- CeMoO4Cl (Pc): HSE06+D3 (remark: D3 may have made this false) computed direct band gap 2.75 eV
- chalcopyrite AgAlSe2 (I-42d): OFR2 computed direct band gap 1.37 eV [measured: band gap 2.55 eV (chalcopyrite)]
- alpha-CuN₃, single point on the r2SCAN geometry: PBEsol-1/2 computed direct band gap 2.21 eV [measured: band gap 4.17 eV]
- CsLu7S11 (Cmce), on the r2SCAN+rVV10 structure: HISS computed direct band gap 3.30 eV
- orthorhombic V₄Ag₁₁KO₁₆ (Pbca): HSE06 computed direct band gap 2.37 eV
- triclinic MnCu₆La₄S₁₀ (P1̄), single point on the r2SCAN geometry: B3LYP computed direct band gap 2.90 eV
- beta-SrCN₂, single point on the r2SCAN geometry: G0W0@r2SCAN computed direct band gap 6.48 eV
- monoclinic LaSbS₂Br₂ (P2₁/c): HSE06+D3 computed direct band gap 3.00 eV
- calcite CaCO₃: PBE0 computed direct band gap 8.15 eV
- rutile FeF₂ (P4₂/mnm): B3LYP computed direct band gap 4.06 eV
- orthorhombic TiFe₂O₄ (Imma): HSE06 computed direct band gap 1.44 eV [measured: TiFe2O4 (Fd-3m): band gap 2.12 eV]
- monoclinic Nb₂Rb₃AsSe₁₁ (Cc): r2SCAN+rVV10 computed direct band gap 1.50 eV
- O'3-NiNaO₂: B3LYP computed direct band gap 2.76 eV
- rhombohedral Ag₅IO₆ (R3̄c): AM05 computed direct band gap 0.16 eV [measured: band gap 1.4 eV (optical)]
- orthorhombic PdK₂Se₁₀ (Pbam): optB86b-vdW computed direct band gap 0.58 eV
- hydrophilite (CaCl₂): HSE06 computed direct band gap 6.85 eV [measured: band gap 10.5 eV (single crystal, XPS and quantum yield)]